Computed values

perovskite KMgF$_3$ | GW (G0W0 from PBE) | calculated bandgap: 11.4 eV
Ba$_3$SnTi$_2$O$_9$ [Cmmm] | PBEsol+U | calculated bandgap: 2.6 eV
Sr$_2$ZrGeO$_6$ [C2/m] | DFT (PBE) | calculated bandgap: 3.9 eV
ordered Cd$_{0.2}$Zn$_{0.8}$S$_{0.2}$Se$_{0.8}$ [Imm2], shear strain of +3.6% between the [001] and [100] directions | PBE0@PBE | calculated bandgap: 2.8 eV
TaMo3S5Se3 [Pm], +1.5% uniaxial strain along [001] | optB88-vdW | calculated bandgap: 0.0 eV
LaYAu$_2$Bi$_4$ [P4mm], -2% strain applied along the [100] axis | revPBE | calculated bandgap: 0.0 eV
ordered Zn$_{0.5}$Cd$_{0.5}$Te [R3m] | DFT (PBEsol) | calculated bandgap: 0.7 eV
Ti2Ta2Si3Ge [Pmm2], +2.4% biaxial strain in the (001) plane | DFT (PBEsol) | calculated bandgap: 0.0 eV
Na$_2$SnWO$_6$ [R-3], +0.75% isotropic strain within the (0001) plane | DFT (PBE) | calculated bandgap: 2.7 eV
Fe [Im-3m], spins alternating (110) planes | DFT (LDA) | calculated bandgap: 0.0 eV [measured: Fe (Im-3m): band gap = 0 eV (a metal, no gap)]
layered LiNiO$_2$ [R-3m], -0.8% isotropic strain within the (0001) plane | DFT (PBEsol) | calculated bandgap: 0.0 eV [measured: unstrained LiNiO2 (R-3m): band gap = 0.4 eV (powder)]
SnSSe, freestanding sheet | hybrid DFT (HSE06) | calculated bandgap: 1.7 eV